Mg₂GeSiN₄ (No. 7), uniaxially strained by +0.8% along [100]; DFT (PBEsol); harmonic mean of the directional hole effective masses 1.570 m₀; strain-induced change in total energy 0.572 meV/atom; longitudinal stress in uniaxial tension (+) or compression (−) 2.076 GPa
tetragonal PbTiO3 (P4mm), +1% biaxial strain in the (001) plane, other dimensions held; PBE0; calculated band gap 3.97 eV
chromium orthovanadate (CrVO₄) (No. 113), under biaxial strain of +2.4% in the (100) plane; PET-OMat-S (machine-learned potential); strain-induced change in total energy 10.33 meV/atom; direction-averaged in-plane stress σip (positive for tension) 6.776 GPa
MgZnO₂ (No. 6), under biaxial strain of -2% in the (010) plane; vdW-DF-cx; harmonic mean of the directional hole effective masses 0.946 m₀
pyrochlore Y₂Mn₂O₇, nonmagnetic calculation; DFT (PBEsol); mean atomic volume 10.7 Å³ per atom; vs measured: Y2Mn2O7 (Fd-3m): volume = 11.03 Å³/atom (diffraction)
Zr₄WSi₅ (No. 166), under 2 GPa pressure; r2SCAN meta-GGA; relative change in volume ΔV/V0 -1.491 %
NbCr₂CN₂ (No. 156); r2SCAN meta-GGA; mean atomic volume 9.1 Å³ per atom
MnFe3Ge8 (C222); SevenNet-0 (machine-learned potential); mean atomic volume 14.8 Å³ per atom
W₃MoTe₈ (No. 6); r2SCAN meta-GGA; density of electronic states g(E) within roughly 0.4 eV on either side of the Fermi level 0.264 states/eV per atom
hafnium orthosilicate (HfSiO₄) (No. 113), under 10 GPa pressure; r2SCAN meta-GGA; relative change in volume ΔV/V0 -3.607 %
body-centered cubic molybdenum; DFT (PBEsol); density of electronic states g(E) within roughly 0.2 eV on either side of the Fermi level 0.620 states/eV per atom; average band velocity magnitude at EF 8.048 10⁵ m/s; Drude ħω_p (rms average over x, y and z) 8.799 eV; orientationally averaged ρλ figure of merit 5.915 10⁻¹⁶ Ω m²; vs measured: plasma energy = 7.5 eV; Mo (Im-3m): product of resistivity and mean free path = 7.7 10⁻¹⁶ Ω m² (film, 295 K, by Fuchs' model, Fuchs-Sondheimer fit of resistivity against thickness)
MgZn₂O₃ (No. 146), under 15 GPa pressure; DFT (PBEsol); εs 7.1
rock-salt strontium sulphide (No. 225); DFT (PBE); εs 11.9; vs measured: static permittivity = 9.4
L12 TiZn₃ (No. 221); DFT (PBE); second-order elastic constant C44 74.45 GPa; Poisson's ratio (Voigt–Reuss–Hill average) 0.310; longitudinal wave speed cL in a polycrystal 4.836 km s⁻¹; polycrystalline transverse sound velocity 2.535 km s⁻¹; Debye temperature from elastic constants 341.7 K
MgZn₂Se₃ (No. 156); MACE-MPA-0 (machine-learned potential); second-order elastic constant C44 18.35 GPa; Poisson's ratio (Voigt–Reuss–Hill average) 0.316; longitudinal wave speed cL in a polycrystal 4.352 km s⁻¹; polycrystalline transverse sound velocity 2.259 km s⁻¹; Debye temperature from elastic constants 257.9 K
NiSi (Pmmn), at 4 GPa; MACE-MPA-0 (machine-learned potential) (remark: doubtful: it relaxed to a cell whose proportions differ from the given one's by over 8%); min. optical phonon freq. at Γ (imag. as negative) 161.5 1/cm